1. BaPb₃S₄ (Cmmm, orthorhombic): PET-MAD-S 1.6 (machine-learned potential) ΔHf -1.1 eV atom⁻¹
2. Ba₄SbTe₂Cl (I4/mmm, tetragonal): r2SCAN meta-GGA V/N 43 Å3/atom
3. Hf2FeCu (Fm-3m): r²SCAN+rVV10 V/N 16 Å3/atom
4. Be₂Ta (P6/mmm, hexagonal): HISS V/N 11 Å3/atom
5. orthorhombic barium disilicide: r2SCAN meta-GGA (remark: doubtful) εs 17
6. titanium dioxide (TiO₂) (Pna2₁, orthorhombic), +2% [010] uniaxial strain: GFN1-xTB (tight binding) calculated bandgap energy 3.1 eV; vs measured: unstrained TiO2 (phase not stated): band gap = 3.2 eV
7. InAl₄P₅ (Imm2, orthorhombic): AK13 directional harmonic mean hole mass ⟨1/mh*⟩⁻¹ 0.585 m0
8. Li₄SnSiS₆ (Cm, monoclinic): DFT (PBEsol) ΔHf -1.0 eV atom⁻¹
9. CuHgAs (P6₃mc, hexagonal): HSE06 hybrid DFT (remark: doubtful: it relaxed to a cell whose proportions differ from the given one's by over 8%) electronic density of states near the Fermi level (within about 0.2 eV) 0.181 states/eV per atom
10. CsAgBr₂ (R3̄m, rhombohedral): DFT-LDA V/N 30 Å3/atom; vs measured: CsAgBr2 (Cmcm): volume = 33.86 Å³/atom (diffraction)
11. Zr₂SiGe (Pmn2₁, orthorhombic): AM05 (remark: doubtful: it includes the strain energy of another functional's geometry) excess enthalpy over a mechanical mixture of Pnma ZrSi and Pnma ZrGe 10.58 meV per atom
12. Mg₂SSe (I4̄2d, tetragonal): DFT (PBEsol) εs 7
13. YScO2S (P4mm): r2SCAN meta-GGA (remark: doubtful) directional harmonic mean hole mass ⟨1/mh*⟩⁻¹ 0.936 m0
14. HfCu3 (Pm-3m): SevenNet-0 (machine-learned potential) ΔHf 0.0 eV atom⁻¹
15. BeCu₂GeSe₃S (Cm, monoclinic): r²SCAN+rVV10 ΔHf -0.5 eV atom⁻¹
16. Ba₂FeAgO₆ (Fm3̄m, cubic): HSE06 hybrid DFT (remark: not the ground state) calculated bandgap energy 0.0 eV
17. BaSr2La (P4/mmm): PET-OMAD-S (machine-learned potential) (remark: doubtful: it relaxed to a cell whose proportions differ from the given one's by over 8%; without LO-TO splitting) maximum zone-center phonon frequency (no LO-TO splitting) 96 cm-1
18. two-layer pseudowollastonite (calcium metasilicate), +1.2% [001] uniaxial strain: DFT (PBEsol) elastic strain energy 0.672 meV per atom, applied uniaxial stress (σ > 0 for tension) 1.380 GPa
19. Ag₃Al₅ (Amm2, orthorhombic): r2SCAN meta-GGA electron-phonon coupling constant λ 0.399, electronic MFP λe (T = 300 K) 12.24 nm
20. ZnY2O4 (Cmcm): r2SCAN meta-GGA lowest Γ-point phonon frequency excluding acoustic modes (imaginary reported as negative) -99.53 cm-1, direction-averaged optical dielectric constant 4.319, long-wavelength index of refraction (isotropic average) 2.078
21. NiPdZn₂As₂ (P4̄m2, tetragonal): BEEF-vdW V/N 17 Å3/atom
22. Hf2LiIn (P4/mmm): r2SCAN meta-GGA ρ0λ within the basal plane 25.07 10⁻¹⁶ Ω m², c-axis resistivity–mean free path product 21.25 10⁻¹⁶ Ω m²
23. HfNb₃S₆ (R3̄, rhombohedral): HSE03 calculated bandgap energy 0.9 eV
24. Ta₂P (P6̄2m, hexagonal): r2SCAN meta-GGA crystal density 14.03 g/cm3, avg. NN distance rNN 2.569 Å, a 6.935 Å, c lattice constant 3.350 Å, average distance from the Ta site to its first coordination shell 2.757 Å
25. SrNiPtZn2 (Cmcm): r²SCAN+rVV10 (remark: doubtful) electronic density of states near the Fermi level (within about 0.2 eV) 0.328 states/eV per atom
26. Fr₂LiTl₃Cl₆ (Amm2, orthorhombic): HISS+SOC calculated smallest valence-to-conduction band gap at the same k-point 3.786 eV
27. ZnInAsTe (R3m): r2SCAN meta-GGA V/N 29 Å3/atom
28. V₃B₂ (P4/mbm, tetragonal): AM05 electronic density of states near the Fermi level (within about 0.2 eV) 0.367 states/eV per atom
29. MgHgSe₂ (I4̄2d, tetragonal), -2% [001] uniaxial strain: HSE06 hybrid DFT lowest Γ-point phonon frequency excluding acoustic modes (imaginary reported as negative) 32.83 cm-1
30. LuScAs₂O₈ (I4̄, tetragonal): HSE06 hybrid DFT calculated bandgap energy 5.8 eV
31. CuSnSb (F4̄3m, cubic): DFT (PBEsol) (remark: doubtful) largest normal-mode wavenumber at the simulation cell's Brillouin-zone center 140.9 cm-1
32. Ba3Lu2O6 (I4/mmm): RS-DDH+SOC calculated smallest valence-to-conduction band gap at the same k-point 4.629 eV